First-principles data

hexagonal C4SiTi6V (P-6m2, #187) / SevenNet-l3i5 (machine-learned potential) / formation energy: -0.71 eV/atom
trigonal HfO8Sn2Ti (P3m1, #156), +1% axial strain in the [0001] direction / DFT (PBE) / mean transverse strain: -0.396 %
ZrN (Fm-3m), on the lattice of NbN / DFT (PBE) / density of states within about 0.2 eV of the Fermi level: 0.294 states/eV per atom
ScIn2GaO6 (R3), +2% biaxial strain in the (0001) plane, other dimensions held / DFT (PBE) / hole mass (harmonic mean over directions): 1.875 m_e / mean in-plane stress, positive in tension: 7.737 GPa
cubic Ag3AsO4 (P-43n, #218) / DFT (PBE) / calculated band gap: 0.00 eV [lab value: band gap = 1.6 eV (powder)]
rhombohedral Cd2SeTe (R3m, #160), (0001) biaxial strain, ε = -1.5% / DFT (PBEsol) / volume: 30.6 Å³/atom
trigonal GeSi3 (P3m1, #156), (0001) biaxial strain, ε = +2.4% / DFT (PBE) / electron effective mass: 0.12 m_e
hexagonal C2Mo (P6_222, #180) / DFT-LDA / density: 7.891 g/cm³ / mean distance to the nearest neighbour: 2.113 Å / lattice constant a: 4.028 Å / lattice constant c: 5.390 Å / mean distance from the C site to its 10 nearest neighbours: 2.248 Å
monoclinic InTe5Tl (C2, #5) / DFT (PBEsol) / volume: 33.4 Å³/atom
trigonal GeSi (P3m1, #156) / DFT (PBE) / volume: 22.1 Å³/atom
rhombohedral GaInMg3O6 (R3m, #160) / DFT (PBE) (remark: doubtful: it includes the strain energy of another functional's geometry) / formation energy: -2.31 eV/atom
trigonal Al2LaO6Sc (P-3m1, #164), (10-10) biaxial strain, ε = +0.5% / PBE0 / calculated band gap: 5.81 eV
cubic PtSTe (F-43m, #216) / DFT (PBE) / density: 7.593 g/cm³ / mean distance to the nearest neighbour: 2.513 Å / lattice constant a: 10.75 Å / mean distance from the Pt site to its 3 nearest neighbours: 2.426 Å
CdMnCl4, sheet, +1.2% biaxial strain in its plane / DFT (PBEsol) / electron affinity: 4.40 eV
monoclinic GeO6Si2 (C2, #5), +2% axial strain in the [001] direction / DFT (PBEsol) (remark: doubtful) / hole mass (harmonic mean over directions): 3.785 m_e
Ca2TiZrO6 (P4/mmm) / DFT (PBE) (remark: without LO-TO splitting) / highest zone-center phonon: 831 cm-1